First-principles data

AlSiCN [P3m1], at 2 GPa | LAK | mean atomic volume 10.4 Å³/atom
L12 Pt3Sn [Pm-3m, No. 221], under biaxial strain of +0.5% in the (111) plane | SCAN | mean atomic volume 15.8 Å³/atom [experiment: unstrained Pt3Sn (Pm-3m): volume 16.00 Å³/atom (diffraction)]